DFT results

Crystal & Symmetry & Theory & Remark & Maximum zone-center phonon frequency (no LO-TO splitting) [1/cm] & experiment \\
\hline
Ba3MoO9Sc2 & #164 & r²SCAN & without LO-TO splitting & 781 & - \\
BiCuO2 & #12 & r²SCAN & without LO-TO splitting & 662 & - \\
CaH6N3Rb & #15 & r²SCAN & has imaginary modes; without LO-TO splitting & 3493 & - \\
Na4CoO4 & P-1 & r2SCAN+U & without LO-TO splitting & 694 & - \\
calcium gallium sulfide & #70 & r²SCAN & without LO-TO splitting & 411 & - \\
HfTi3C4 & Pm-3m & r²SCAN & without LO-TO splitting & 673 & - \\
Cs3Mo2I9 & P63/mmc & r2SCAN+U+rVV10 & without LO-TO splitting & 202 & - \\
AgLa3S7Si & #173 & r²SCAN & without LO-TO splitting & 546 & - \\
CoO8V3 & #1 & r2SCAN+U & without LO-TO splitting & 989 & - \\
O13S4Sr & #15 & r²SCAN & without LO-TO splitting & 1418 & - \\
magnesium wolframate & #13 & r²SCAN & without LO-TO splitting & 919 & highest zone-centre phonon = 917 cm⁻¹ (Raman spectroscopy) \\
dicesium sodium hexacyanocobaltate & #14 & r²SCAN & without LO-TO splitting & 2216 & - \\